{"compound": "ordered SnTe0.25Se0.75", "space_group": "Pm-3m", "method": "DFT (PBE)", "theoretical band gap [eV]": 0.00}
{"compound": "rhombohedral yttrium oxyfluoride", "space_group": "R-3m", "observed": "band gap = 7.2 eV (powder)", "method": "HSE06@PBE", "theoretical band gap [eV]": 6.83}
{"compound": "MgCl2", "space_group": "Pmma", "system": "sheet, 3 layers", "observed": "bulk MgCl2 (R-3m): band gap = 9.2 eV", "method": "HSE06 hybrid DFT", "theoretical band gap [eV]": 5.88}
{"compound": "W2Mo2SeSTe6", "space_group": "Pm", "method": "HSE06@PBE", "theoretical band gap [eV]": 1.12}
{"compound": "IrGa3", "space_group": "P4_2/mnm", "method": "DFT (PBEsol)", "remark": "doubtful: the gap is so narrow that the bands may be crossed or inverted", "theoretical band gap [eV]": 0.04}
{"compound": "(11-20)-oriented trigonal LN surface", "system": "7.6 Å film", "observed": "bulk LiNbO3 (R3c): band gap = 4.0 eV (approximate value)", "method": "HSE06@PBE", "theoretical band gap [eV]": 4.65}
{"compound": "2H-tungsten telluride", "space_group": "P6_3/mmc", "observed": "WTe2 (Pmn21): band gap = 0.07 eV (nanostructure, 1 layer, micro-focus laser ARPES at 30-40 K)", "method": "GW (G0W0@LDA)", "theoretical band gap [eV]": 1.12}
{"compound": "SbI3Cl8", "space_group": "P-1", "method": "PBE0", "theoretical band gap [eV]": 2.74}
{"compound": "(11-20)-oriented K2NaCl3 surface", "space_group": "P-3m1", "system": "4.3 Å film", "method": "HSE06@PBE", "theoretical band gap [eV]": 5.79}
{"compound": "sodium yttrium sulfide", "space_group": "R-3m", "observed": "NaYS2 (R-3m): optical gap = 4.01 eV (at room temperature, from photoluminescence excitation spectra, on an Eu-doped single crystal)", "method": "DFT (PBE)", "theoretical band gap [eV]": 2.32}
{"compound": "(11-20)-oriented ordered Cd0.5Hg0.5Te surface", "space_group": "P3m1", "system": "4.6 Å film", "method": "r2SCAN meta-GGA", "theoretical band gap [eV]": 2.22}
{"compound": "MgZn3O4", "space_group": "Amm2", "system": "(010) surface, 7.9 Å film", "observed": "MgZn3O4 (alloy, P63mc): band gap = 3.83 eV (film, optical absorption)", "method": "PBE+D3(BJ)", "remark": "doubtful: the gap is so narrow that the bands may be crossed or inverted", "theoretical band gap [eV]": 0.06}
{"compound": "Al4AsP3", "space_group": "P-43m", "method": "HSE06@PBE", "theoretical band gap [eV]": 1.99}
{"compound": "(11-20)-oriented TiSiC2 surface", "space_group": "R3m", "system": "7.9 Å film", "method": "DFT (PBEsol)", "theoretical band gap [eV]": 0.67}
{"compound": "(1 0 0)-oriented ordered SnSe0.5Te0.5 surface", "space_group": "C2/m", "system": "21.3 Å film", "method": "HSE06 hybrid DFT", "remark": "doubtful: the step to a band edge, which was taken from another method's bands, may not hold here", "theoretical band gap [eV]": 0.00}
{"compound": "B2 RuTi", "space_group": "Pm-3m", "system": "(110) surface, 6.5 Å film", "observed": "bulk RuTi (B2, Pm-3m): band gap = 0 eV (a metal, no gap)", "method": "BLYP", "theoretical band gap [eV]": 0.00}
{"compound": "Sc4AlGaN6", "space_group": "C2/m", "system": "(010) surface, 4.6 Å film", "method": "vdW-DF-cx", "theoretical band gap [eV]": 0.00}
{"compound": "ZrPtSi2", "space_group": "Pmma", "method": "DFT-LDA", "theoretical band gap [eV]": 0.00}
{"compound": "Te2MoO9", "space_group": "P-3m1", "method": "HSEsol", "theoretical band gap [eV]": 1.67}
{"compound": "(1 1 0)-oriented ordered In0.5Al0.5N surface", "space_group": "I-42d", "system": "8.3 Å film", "observed": "In0.5Al0.5N (alloy, wurtzite, P63mc): optical gap = 2.56 eV (film, sputtered on sapphire, degenerate n-type 10^20-10^21 cm-3, Burstein-Moss shifted)", "method": "HSE06 hybrid DFT", "theoretical band gap [eV]": 2.05}
{"compound": "TaAl", "space_group": "R-3m", "system": "(11-20) surface, 8.8 Å film", "observed": "bulk TaAl (phase not stated): band gap = 0 eV (metallic, no gap)", "method": "DFT (PBEsol)", "theoretical band gap [eV]": 0.00}
{"compound": "(0 1 0)-oriented GeSi2N4 surface", "space_group": "P2_1/m", "system": "5.9 Å film", "method": "HSE06@PBE", "theoretical band gap [eV]": 2.96}
{"compound": "(0 1 0)-oriented ordered Sn0.5Si0.5O2 surface", "space_group": "Cmmm", "system": "9.7 Å film", "method": "HSE06@PBE", "theoretical band gap [eV]": 3.04}
{"compound": "HP3-silicon disulfide", "method": "r2SCAN meta-GGA", "theoretical band gap [eV]": 3.54}